{"formula": "BaCu2GeS4", "sg": "#152", "xc": "HSE06 hybrid DFT", "atomic volume [Å³ per atom]": 22, "measured": "BaCu2GeS4 (P31): volume 21.65 Å³/atom (diffraction)"}
{"formula": "Cr4MgS8", "sg": "#216", "xc": "r2SCAN meta-GGA", "atomic volume [Å³ per atom]": 19}
{"formula": "InO", "sg": "I4/mmm", "xc": "r2SCAN meta-GGA", "atomic volume [Å³ per atom]": 18}
{"formula": "erbium monosilicide", "sg": "#63", "xc": "optB86b-vdW", "atomic volume [Å³ per atom]": 21, "measured": "volume 20.52 Å³/atom (diffraction)"}
{"formula": "Be2MgN2", "sg": "#140", "xc": "r2SCAN+rVV10", "atomic volume [Å³ per atom]": 9, "measured": "Be2MgN2 (P-3m1): volume 7.70 Å³/atom (diffraction)"}
{"formula": "AsCa4Si", "sg": "#123", "xc": "r2SCAN+rVV10", "atomic volume [Å³ per atom]": 29}
{"formula": "BiNbTi2", "sg": "#123", "xc": "r2SCAN+rVV10", "atomic volume [Å³ per atom]": 19}
{"formula": "scheelite-type potassium pertechnetate", "xc": "HSE06 hybrid DFT", "atomic volume [Å³ per atom]": 18, "measured": "volume 16.99 Å³/atom (diffraction)"}
{"formula": "BeCu2SnTe4", "sg": "#121", "xc": "r2SCAN meta-GGA", "atomic volume [Å³ per atom]": 27}
{"formula": "SrCa2Ti2O7", "sg": "Cmc21", "xc": "HSE06 hybrid DFT", "atomic volume [Å³ per atom]": 12}
{"formula": "C2Hf2Zr", "sg": "#166", "xc": "r2SCAN meta-GGA", "atomic volume [Å³ per atom]": 15}
{"formula": "AuSe4S2Br2", "sg": "P-1", "xc": "rev-vdW-DF2", "atomic volume [Å³ per atom]": 26}
{"formula": "Ca2In2S4Se", "sg": "#164", "xc": "HSE06+D3", "atomic volume [Å³ per atom]": 25}
{"formula": "Al5ScTi2", "sg": "#123", "xc": "r2SCAN meta-GGA", "atomic volume [Å³ per atom]": 17}
{"formula": "weberite-type calcium pyroantimonate", "xc": "r2SCAN+U", "atomic volume [Å³ per atom]": 13, "measured": "Ca2Sb2O7 (Fd-3m): volume 12.27 Å³/atom (diffraction)"}
{"formula": "LaMn2O6Ra", "sg": "#123", "xc": "r2SCAN+U", "atomic volume [Å³ per atom]": 12}